Compound  Symmetry  Case  expt.  Theory  Remark  Result
Sm2Co2Pd  Pmc21, No. 26  -  -  PBE  -  lattice parameter a 3.912 Å; lattice parameter b 7.026 Å; c-axis lattice parameter 7.002 Å
BiOI  Pnma  -  BiOI (P4/nmm): volume 24.34 Å³/atom (295 K, diffraction)  PBE+D3(BJ)  -  cell volume per atom 25.2 Å³ per atom
sodium hexafluorophosphate (NaPF6)  Fm-3m, No. 225  -  -  rev-vdW-DF2  doubtful  directional harmonic mean hole mass ⟨1/m_h*⟩⁻¹ 5.907 m0
CsScBr2Cl  P4/mmm  +0.75% biaxial strain in the (110) plane  -  PBE  -  DOS within ~0.2 eV of E_F 0.544 states/eV per atom
NaCrSe2  C2/m, No. 12  2 GPa  NaCrSe2 (R-3m) at ambient pressure: volume 20.50 Å³/atom (300 K, diffraction)  PET-OMat-S (machine-learned potential)  not the ground state  cell volume per atom 20.3 Å³ per atom
Sc2InN3  I4/mmm, No. 139  uniaxial strain ∥ [001]: -2.25%  -  PBE  without LO-TO splitting  highest-frequency Γ mode without LO–TO splitting 588 cm-1
Ti2N2O  Cmc21  -1% uniaxial strain along [100]  -  PBEsol  doubtful: the k-points may have missed a band edge, or a crossing of bands  conduction-band effective mass 0.91 m0
CaNiCr3O8  R-3m, No. 166  -  -  r2SCAN  -  magnetization M 0.61 μB per atom
CdI2-type hafnium diselenide  -  -  -  rev-vdW-DF2  -  cell volume per atom 25.2 Å³ per atom
Cu4Mn4PAs3  Amm2, No. 38  under biaxial strain of -1% in the (001) plane  -  PBEsol  not the ground state  calculated band gap 0.00 eV
In3Te4  R-3m  +2.4% biaxial strain in the (0001) plane, other dimensions held  -  r2SCAN+rVV10  -  DOS within ~0.2 eV of E_F 0.205 states/eV per atom
Li7NbO6  R3, No. 146  -  -  PBE  -  ρ 2.994 g/cm³; mean nearest-neighbor separation 1.935 Å; lattice parameter a 5.570 Å; c-axis lattice parameter 14.70 Å; Nb-site bond length averaged over the 6 nearest neighbours 2.023 Å
PdAu2In3  R3m  +0.5% biaxial strain in the (0001) plane  -  PBE  doubtful  energy relative to the unstrained structure 0.253 meV/atom
SrFeSiO2  P4/mmm, No. 123  -  -  PBEsol  -  DOS within ~0.2 eV of E_F 0.546 states/eV per atom; DOS spin polarization near E_F -25.49 %; highest spin magnetic moment among all atomic sites 2.362 Bohr magnetons
rhombohedral KIO3  R3m  started as R3m  KIO3 (P1): optical gap 4.02 eV (single crystal, 298 K, optical absorption edge)  HSE06@PBE  -  calculated smallest valence-to-conduction band gap at the same k-point 3.494 eV
AlCu  P-6m2, No. 187  uniaxial strain ∥ [1-100]: -1%  -  PBEsol  -  minimum optical phonon frequency ω_min at the Γ point (imaginary modes negative) 180.7 cm-1